First-principles data

GaInScBN₄ (P2/m) by WC → energy of formation -0.69 eV per atom
Ge₃SiO₈ (R3̄), -3% biaxial (101̄0) strain at constant perpendicular cell length by HSE06@PBE → theoretical band gap 4.38 eV
TiMg₂GeO₆ (R3), external pressure of 15 GPa by r2SCAN meta-GGA → volume 9.3 Å³ per atom
Sn₂Cu₃Ag₃ (Pm) by DFT (PBE) → lattice constant a 5.185 Å, lattice constant b 4.601 Å, lattice constant c 5.739 Å, density 9.118 g/cm³, mean distance to the nearest neighbour 2.787 Å, β of the conventional cell 91.24 °
Ta2O5 (Cmmm), -1.5% biaxial strain in the (010) plane, other dimensions held by DFT-LDA (remark: doubtful) → energy relative to the unstrained cell 12.94 meV/atom
Ga₂SeS (P6̄m2) by PBE+D3(BJ) → volume 23.0 Å³ per atom
Ru₃PrB₂ (P6/mmm), -3% biaxial (0001) strain at constant perpendicular cell length by SevenNet-0 (machine-learned potential) → energy relative to the unstrained cell 39.90 meV/atom, mean in-plane stress, positive in tension -16.84 GPa
ZrSe2 (P-3m1) by PBE+D3(BJ) → elastic constant C44 15.26 GPa, Poisson's ratio (Hill average) 0.200
Sn₄Ge₂Se₃Te₃ (P3m1), +6.75% [0001]/[112̄0] shear strain by HSEsol (remark: doubtful: the gap is so narrow that the bands may be crossed or inverted) → theoretical smallest direct gap 0.381 eV
VZn₄N₄ (P4̄3m), external pressure of 5 GPa by DFT (PBEsol) → lattice constant a 4.651 Å, density 6.080 g/cm³, mean distance to the nearest neighbour 1.977 Å, shortest distance from Zn to its first shell of neighbours 2.055 Å, longest distance from Zn to its first shell of neighbours 2.326 Å, change in volume -2.736 %
CoPdB₂ (I4̄m2) by r2SCAN meta-GGA (remark: doubtful: it includes the strain energy of another functional's geometry) → energy of formation -0.10 eV per atom
Nb₂Ta₃C₅ (Cm), +1.5% uniaxial strain parallel to [001] by DFT (PBEsol) → volume 11.4 Å³ per atom
NbBPb2 (R3m) by DFT (PBEsol) → volume 20.7 Å³ per atom
double perovskite MoCoBa₂O₆, +2% biaxial (001) strain at constant perpendicular cell length by r2SCAN meta-GGA (remark: doubtful: the cells may differ in a second way, such as a distortion that only some of them made, so their differences needn't come from the stated change) → theoretical band gap 0.00 eV
TiAlCN (R3m), keeping the InTiCN lattice by DFT (PBE) → mean distance to the nearest neighbour 2.137 Å, mean distance from the Al site to its 6 nearest neighbours 2.269 Å
GaVC2 (P63mc) by DFT (PBE) (remark: without LO-TO splitting) → top optical phonon 856 cm⁻¹
SnSiC₂ (R3m) by DFT (PBEsol) → energy of formation 0.39 eV per atom
AlGa₂InP₄ (Pm), -2% uniaxial strain parallel to [001] by DFT (PBE) (remark: doubtful) → mean electron mass 0.20 electron masses
ScMgKH₆ (P6̄m2) by r2SCAN meta-GGA → mean electron mass 0.69 electron masses
rock-salt HfN (Fm-3m), -1.6% biaxial strain in the (001) plane by PET-OMat-S (machine-learned potential) (remark: without LO-TO splitting) → top optical phonon 518 cm⁻¹
bct tin (I4/mmm) by DFT (PBE) → bulk modulus 46 GPa [experimental value: bulk modulus 56.65 GPa (body-centered tetragonal, high-pressure phase, extrapolated to zero pressure, diamond anvil XRD)]
CdAl₂O₄ (cadmium aluminate) (Cmcm) by DFT (PBEsol) → theoretical band gap 2.64 eV
Ba2ZrTiO6 (Fm-3m), +1.5% uniaxial strain along [110], other dimensions held by r2SCAN meta-GGA (remark: doubtful: the result may have an error that comes from the set-up or the analysis) → mean electron mass 0.67 electron masses
Bi₂Sb₂Se₃Te₃ (Cm) by PBE+D3(BJ) → theoretical smallest direct gap 0.204 eV
hexagonal cadmium selenide, under biaxial strain of -1.6% in the (0001) plane by bond-order (force field) → energy relative to the unstrained cell 4.608 meV/atom, mean in-plane stress, positive in tension -1.741 GPa
BiSbO₄ (bismuth antimonate) (Cmmm), external pressure of 8 GPa by SevenNet-l3i5+D3(BJ) (machine-learned potential) → volume 13.6 Å³ per atom [experimental value: BiSbO4 (C2/c) at ambient pressure: volume 12.86 Å³/atom (293 K, diffraction)]
Ag2CuSn (P-6m2) by DFT (PBE) → volume 18.9 Å³ per atom
RuBiO₃ (R3c) by MACE-MPA-0 (machine-learned potential) → elastic constant C44 48.16 GPa, Poisson's ratio (Hill average) 0.366, longitudinal speed of sound in a polycrystal 4.297 km/s, transverse speed of sound in a polycrystal 1.976 km/s, elastic Debye temperature 283.5 K
KSrFe4As4 (C2/m) by SevenNet-0 (machine-learned potential) → lowest optical phonon at the zone centre (negative if imaginary) 65.23 cm⁻¹
B₂NP (P3m1) by MACE-MPA-0 (machine-learned potential) → volume 9.1 Å³ per atom
CoFeB₂ (I4̄m2) by PET-OMat-S (machine-learned potential) → energy of formation -0.37 eV per atom
SnGeN₂ (Ima2), under biaxial strain of +0.5% in the (001) plane by r2SCAN meta-GGA → theoretical band gap 0.83 eV